First-principles data

Formula & Symmetry & System & Method & Remark & Result & measured \\
\hline
SiGe₂N₄ & Fd-3m, cubic & - & DFT (PBEsol) & - & volume 9.4 Å³/atom & - \\
Au₃In & Pmmn, orthorhombic & (100) facet, 4.7 Å film & DFT-LDA & - & density of states within about 0.2 eV of the Fermi level 0.360 states/eV per atom & - \\
beta-gallium(II) sulfide & - & freestanding sheet, 1 layer & HSE06 hybrid DFT & - & calculated smallest direct gap 3.716 eV & bulk GaS (P63/mmc): smallest direct gap 3.05 eV \\
Mg4SSe2Te & Cm & neutral Li interstitial, 32-atom cell, from the pure elements & r2SCAN meta-GGA & doubtful & defect formation energy 0.72 eV & - \\
SnSi₃ & R3, rhombohedral & - & HSE06@PBE & - & calculated widest gap near the Fermi level 0.812 eV; calculated gap between filled and empty levels 0.812 eV & - \\
Bi₂Sb₄TeSe₈ & - & freestanding sheet & HSE06 hybrid DFT & - & calculated band gap 1.01 eV & - \\
CdMgCl₄ & C2/m, monoclinic & freestanding sheet, 3 layers & PBEsol+D3(BJ) & - & ionization energy 7.95 eV & - \\
MoSe2 & - & V substituting for Mo in a sheet, 25% V & HSE06 hybrid DFT & - & electron affinity 5.44 eV & - \\
PdPt₃S₃Te & Pm, monoclinic & iron-on-platinum substitution (next to 2 S and 2 Te), 16.7% Fe & DFT (PBEsol) & doubtful: the moment doesn't fit the electron count, so bands are partly filled on this k-mesh & net spin moment of the cell 3.719 μB; largest spin moment on one atom 2.740 μB & - \\
Ga4AlAs5 & Cm & - & GFN1-xTB (tight binding) & - & volume 23.6 Å³/atom & - \\
B11 ZrAg & - & - & r²SCAN+rVV10 & - & density of states within about 0.2 eV of the Fermi level 0.536 states/eV per atom; mean Fermi velocity 5.110 10⁵ m/s & - \\
Ti2N & I41/amd & (001) surface, 4.4 Å film & RPBE & doubtful: it includes the strain energy of another functional's geometry & surface energy 1.42 J/m2 & - \\